Simulation summary

hexagonal CdSe
functional: DFT (PBEsol)
second-order elastic constant C33: 82.18 GPa
second-order elastic constant C44: 12.70 GPa
Poisson's ratio νH in the Hill approximation: 0.370
longitudinal sound velocity vl (polycrystalline): 3.574 km/s
vt (polycrystal): 1.623 km/s
Debye temperature from elastic constants: 178.8 K
measured: C33 = 84.51 GPa (single crystal, 298 K), C44 = 13 GPa (hexagonal, 298 K, ultrasound), Poisson's ratio = 0.38 (polycrystal, 295 K, from pulse-echo speeds of sound), longitudinal speed of sound = 3.63 km/s, transverse speed of sound = 1.54 km/s (300 K), Debye temperature = 181 K